Compound  Space group  System  experimental value  Method  Remark  Result
4H-germanium  P63/mmc  -1.6% uniaxial strain parallel to [11-20]  unstrained Ge (Fd-3m): volume 22.63 Å³/atom (diffraction)  HSE  -  volume per atom 23 Å^3/atom
orthorhombic K2NaH2F  Cmcm  -  -  HSE  -  electron effective mass m* 0.90 m0
orthorhombic Mo7Al  Cmmm  -  -  GGA-PBEsol  -  ΘD (elastic) 428.1 K
orthorhombic Sc3GaN4  Cmmm  under biaxial strain of -0.5% in the (010) plane  -  SOGGA  -  calculated smallest direct gap 0.328 eV
monoclinic gallium monoarsenide  C2/m  -  GaAs (cubic, F-43m): density 5.32 g/cm³ (298 K)  r²SCAN  -  length of lattice vector a 6.945 Å; b-axis length 4.009 Å; c 7.025 Å; D_calc 5.202 g/cm3; mean distance to the closest neighbouring atom 2.454 Å; avg. distance from As to its 4 NNs 2.464 Å
tetragonal Ca2Na2SeTeF2  P4mm  -  -  GGA-PBEsol  -  ε(0) 16
La7Al  Fm-3m  -  -  LAK  -  calculated band gap 0.0 eV
orthorhombic LaBiGa2O6  Imm2  -  -  SCAN  doubtful: it includes the strain energy of another functional's geometry  E_form -2.3 eV per atom
tetragonal Rh3Al2In  P4/mmm  -  -  r²SCAN  -  phonon resistivity ρph perpendicular to c at T = 300 K 6.208 μΩ-cm; phonon contribution to the c-axis resistivity at 300 K 6.133 μΩ-cm; electron-phonon mass enhancement parameter λ 0.194; electron mean free path at 300 K 36.17 nm
hexagonal LiCaP  P63/mmc  -  -  GGA-PBEsol  -  single-crystal elastic constant C13 26.31 GPa; single-crystal elastic constant C33 78.17 GPa; single-crystal elastic constant C44 46.29 GPa; ν_VRH 0.174; polycrystalline longitudinal sound velocity 6.979 km/s; transverse acoustic velocity vT in polycrystalline form 4.384 km/s
BaZrN2  P4/nmm  at 12 GPa  BaZrN2 (P4/nmm) at ambient pressure: band gap 1.97 eV (polycrystal, optical absorption edge)  DD-PBE0  -  calculated band gap 1.9 eV
hexagonal CaRuAs  P-6m2  -  -  r²SCAN  -  D_calc 5.625 g/cm3; mean distance to the closest neighbouring atom 2.652 Å; length of lattice vector a 4.096 Å; c 4.391 Å; mean distance between the ruthenium site and the 3 closest atoms 2.365 Å
trigonal TiRhZn  P-3m1  -  -  GGA-PBEsol  -  calculated band gap 0.0 eV
rhombohedral YCo2Zn  R3m  -  -  PBEsol+SOC  -  magnetic moment 0.5 μ_B/atom
ScTiIr2  Cmmm  on the lattice of ScHfIr2  -  GGA-PBEsol  -  density of states within about 0.2 eV of the Fermi energy 0.654 states/eV per atom; average Fermi velocity 4.131 10⁵ m/s; direction-averaged Drude plasma frequency 4.750 eV; direction-averaged resistivity scaling figure of merit (ρ0λ) 11.20 10⁻¹⁶ Ω m²
tetragonal Na6S2Se  I4/mmm  -  -  GGA-PBEsol  -  E_form -1.1 eV per atom